Compound; Space group; System; experiment; Theory; Atomic volume [Å³/atom]
PdNi3Ge2Si2; Pm; +3% uniaxial strain along [001]; -; GGA-PBEsol; 13
GeSe2; Fdd2; -; -; GGA-PBE; 34
Na2SrV2O7; I4/mmm; -; -; PBE+U; 12
willemite-II Si3N4; I-43d; -; Si3N4 (P63/m): volume 10.39 Å³/atom (150 K, diffraction); PET-OMat-S (machine-learned potential); 10